First-principles data

## Co<sub>4</sub>Mn<sub>4</sub>Si<sub>3</sub>Ge in No. 6
DFT-PBE results
formation energy: -0.38 eV per atom

## AlGaInN<sub>3</sub> in No. 156
SevenNet-l3i5 (machine-learned potential) results
elastic constant C44: 63.68 GPa

## Sn3Pb2Si in P3m1
DFT-PBEsol results
formation energy: 0.22 eV per atom

## wurtzite CdSe in P63mc
PBE+D3(BJ) results
density: 5.564 g/cm³
mean distance to the nearest neighbour: 2.646 Å
lattice constant a: 4.321 Å
lattice constant c: 7.063 Å
shortest distance from Cd to another atom: 2.646 Å
expt.: density 5.67 g/cm³ (hexagonal), a = 4.3, c = 7.01 Å (wurtzite, 300 K)

## Nb<sub>4</sub>CN<sub>3</sub> in No. 25, pressurized to 6 GPa
DFT-PBE results
lattice constant a: 2.966 Å
lattice constant b: 5.708 Å
lattice constant c: 5.127 Å
density: 8.144 g/cm³
mean distance to the nearest neighbour: 2.219 Å
shortest distance from Nb to its first shell of neighbours: 2.213 Å

## Cd<sub>3</sub>SSe<sub>2</sub> in No. 146, +2% isotropic strain within the (0001) plane
DFT-PBEsol results
hole mass (harmonic mean over directions): 0.191 m_e
energy relative to the unstrained cell: 5.171 meV/atom
mean in-plane stress, positive in tension: 1.663 GPa

## Al<sub>6</sub>TaTi in No. 65
DFT (LDA) results
longest distance from Ta to its first shell of neighbours: 2.847 Å

## galena (lead monosulfide) in No. 225, uniaxial strain ∥ [001]: +1.2%
revPBE results
remark: doubtful: the differences between the cells may be largely numerical noise or rounding; without LO-TO splitting
highest zone-center phonon frequency: 60 cm⁻¹
expt.: unstrained PbS (Fm-3m): highest zone-centre phonon 65 cm⁻¹ (at 300 K)

## Pd<sub>2</sub>GeSi in No. 4
PET-OMAD-S (machine-learned potential) results
remark: doubtful: it relaxed to a cell whose proportions differ from the given one's by over 8%
lowest optical phonon at the zone centre (negative if imaginary): 65.98 cm⁻¹

## rock-salt RbI in Fm-3m, at 0.5 GPa
DFT-r2SCAN results
melting point: 969.7 K
expt.: RbI (Fm-3m) at ambient pressure: melting point 911 K

## full-Heusler Co<sub>2</sub>MnGe
DFT-r2SCAN results
density of states within about 0.2 eV of the Fermi level: 0.319 states/eV per atom
mean Fermi velocity: 5.357 10⁵ m/s
spin polarisation near the Fermi level: 82.81 %
shear modulus (Hill average): 107.9 GPa
Young's modulus (Hill average): 277.3 GPa
elastic constant C11: 307.7 GPa

## CuAu-type copper indium disulfide, uniaxial strain ∥ [100]: -1%
DFT-PBE results
energy relative to the unstrained cell: 0.421 meV/atom
uniaxial stress, positive in tension: -0.683 GPa

## InBNP in No. 187
PBE+D3(BJ) results
volume: 17.1 Å³ per atom

## germanium(II) sulfide, two-dimensional crystal
DFT-PBEsol results
lattice constant a: 3.752 Å
mean distance to the nearest neighbour: 2.379 Å
height between the outermost atoms: 2.407 Å

## Zr<sub>2</sub>LaKO<sub>6</sub> in No. 38
SevenNet-l3i5 (machine-learned potential) results
lowest optical phonon at the zone centre (negative if imaginary): -34.93 cm⁻¹

## rocksalt scandium(III) nitride in No. 225, -3% isotropic strain within the (001) plane
DFT-r2SCAN results
volume: 11.0 Å³ per atom
expt.: unstrained ScN (Fm-3m): volume 10.94 Å³/atom (diffraction)